formula	space group	case	functional	V/N [Å3/atom]	experiment
Sc2Ru3Al	Cmmm	-	PET-MAD-S 1.6 (machine-learned potential)	15.4	-
Y5Zn	P4/mmm	-	PBEsol	27.9	-
Cd4HgS5	I-4m2	-	CAM-B3LYP	25.7	-
CaPd2AsP3	Imm2	+2.4% isotropic strain within the (001) plane	r2SCAN	20.5	-
CaNiF6	R-3	-	PBEsol	12.8	-
LiAg3I4	I-42m	-	PBEsol	33.1	-
Mg2SiGeSb4	I-4	-	PBEsol	30.5	-
BaAl2Se2Te2	Cccm	uniaxial strain ∥ [100]: +1%	PBEsol	31.5	-
RuRhInSn	F-43m	-	HSE06	16.3	-
Sc2RhNi	P4/mmm	-	r2SCAN	16.1	-
K4ZnP2	R-3m	-	PBEsol	32.8	volume 34.53 Å³/atom (diffraction)
BeTe	F-43m	-1.2% biaxial strain in the (110) plane	r2SCAN	22.3	-
wurtzite cadmium(II) oxide	P63mc	initialized in the wurtzite phase	PBEsol	16.2	CdO (Fm-3m): volume 12.94 Å³/atom (diffraction)
Na2AsPS4	P1	+2% uniaxial strain along [001]	r2SCAN	23.6	-
InGeSbSe4	R3m	-	optB88-vdW	26.6	-
Sn7C	P-43m	-	r²SCAN+rVV10	29.3	-
Mg2PdAg	Fm-3m	-	r²SCAN+rVV10	16.6	-
La2RhAu	Amm2	-	r2SCAN	25.7	-
LiYSe2	P3m1	-	PET-MAD-S 1.6 (machine-learned potential)	25.4	-
CsRbH2Se2	P1	-	WC	30.5	-
Hf2ZrTiS4Se4	P1	-	rVV10	23.6	-
W2MoSnC4	P3m1	-	r²SCAN+rVV10	13.1	-
HfZrSiGeO8	I-4m2	-	MACE-MPA-0 (machine-learned potential)	11.6	-
Mg3Au2In	P4/mmm	-	r2SCAN	19.1	-